Calculated properties

Calculations on NbO₂ (space group C2/m) with MACE-MPA-0 (machine-learned potential) yield a volume of 14.0 Å³ per atom. Experimentally, NbO2 (I41/a) has a volume of 11.72 Å³/atom (diffraction).

Calculations on AlIn₂PAs₂ (space group Cm) with PET-MAD-S 1.6 (machine-learned potential) yield a volume of 25.5 Å³ per atom.

With SevenNet-0 (machine-learned potential), we obtain for Bi3YLu2O9 (space group P31m) a bulk modulus of 130 GPa.

With DFT (LDA), we obtain for a neutral W vacancy in 2H-WSe₂ (supercell of 24 atoms, under tungsten-rich conditions) (remark: doubtful: it includes the strain energy of another functional's geometry) a defect formation energy of 4.91 eV.

With DFT (LDA), we obtain for ordered InAl₀.₅Ga₀.₅O₃ (space group R3) a mean electron mass of 0.23 electron masses.

Calculations on the (100) surface plane of ZrO₂ (space group P4₂/nmc) (d_slab = 9.1 Å) with MACE-MPA-0+D3(BJ) (machine-learned potential) yield a surface energy of 1.64 J/m². In the lab, ZrO2 (tetragonal, P42/nmc) shows a mean surface energy of 0.9 J/m² (nanostructure, surface enthalpy, nanocrystalline samples, area from XRD crystallite size, oxide melt solution calorimetry).

Calculations on the (110) surface of ZrHfN2 (space group P4/mmm) (6.8 Å film) with DFT-PBEsol yield a surface energy of 1.64 J/m².

With optB86b-vdW, we obtain for ordered Zr₀.₅Ti₀.₅S₂ (space group Pmmn) a calculated widest gap near the Fermi level of 0.550 eV and a calculated gap between filled and empty levels of 0.550 eV.

Calculations on the (010) surface plane of Pt₂LaGeSi (space group Pmm2) (d_slab = 15.1 Å) with DFT-r2SCAN (remark: doubtful: it includes the strain energy of another functional's geometry) yield a surface energy of 1.12 J/m².

With DFT-PBEsol, we obtain for the (11-20) surface of In2AsSb (space group P3m1) (6.7 Å film) an ionization potential of 5.02 eV.

Calculations on AlPt₂Co₃ (space group P2/m) with DFT-PBE yield an energy of formation of -0.24 eV per atom.

Calculations on a 2D sheet of TaSe₂ (space group P6₃/mmc) (thickness of 2 layers) with optB88-vdW yield a density of states within about 0.2 eV of the Fermi level of 0.818 states/eV per atom.

Calculations on the (100) surface plane of ordered Mg₀.₂₅Zn₀.₇₅S (space group Pmn2₁) (d_slab = 9.6 Å) with DFT-PBEsol yield a surface energy of 0.49 J/m².

With DFT (LDA), we obtain for a 2D sheet of ReTaS₄ (space group Pm) (thickness of 2 layers) (remark: doubtful) an electron affinity of 4.48 eV.

With DFT (LDA), we obtain for a 2D sheet of BiYI₆ (space group R3) (1L nanosheet) (remark: doubtful: it includes the strain energy of another functional's geometry) an energy of formation of -1.27 eV per atom.

Calculations on the (010) surface plane of PtIr₃ (space group Pmmn) (d_slab = 5.8 Å) with DFT-PBE yield a work function of 5.57 eV.